{"compound": "Sr4V2O4(Se2O5)(SeO3)4", "space_group": "Fdd2, #43", "experimental value": "band gap = 2.66 eV (powder, UV-vis diffuse reflectance)", "method": "HSE06", "computed smallest direct band-gap energy E_g,dir [eV]": 4.24}
{"compound": "BaPd(IO3)4", "space_group": "P1, #1", "experimental value": "band gap = 1.97 eV (UV-vis diffuse reflectance)", "method": "vdW-DF2", "computed smallest direct band-gap energy E_g,dir [eV]": 1.83}
{"compound": "K2AgIn3Se6", "space_group": "C2/c", "method": "revPBE", "computed smallest direct band-gap energy E_g,dir [eV]": 1.11}
{"compound": "RbAuCl4", "space_group": "C2/c, #15", "system": "structure from r2SCAN with the rVV10 vdW correction", "method": "HSE06 with spin-orbit coupling", "computed smallest direct band-gap energy E_g,dir [eV]": 3.15}
{"compound": "Na2CdGe2Se6", "space_group": "Cc, #9", "system": "structure from r2SCAN with the rVV10 vdW correction", "method": "HSE06", "computed smallest direct band-gap energy E_g,dir [eV]": 2.45}
{"compound": "sulvanite Cu3NbS4", "system": "geometry optimized with r2SCAN", "method": "PBE0", "computed smallest direct band-gap energy E_g,dir [eV]": 3.84}
{"compound": "orthorhombic SiSe2", "space_group": "Ibam, #72", "method": "PBE0", "computed smallest direct band-gap energy E_g,dir [eV]": 4.23}
{"compound": "α-BiTaO4", "system": "geometry optimized with r2SCAN", "experimental value": "BiTaO4 (P-1): band gap = 2.77 eV (powder, UV-visible diffuse reflectance)", "method": "evGW0", "computed smallest direct band-gap energy E_g,dir [eV]": 4.82}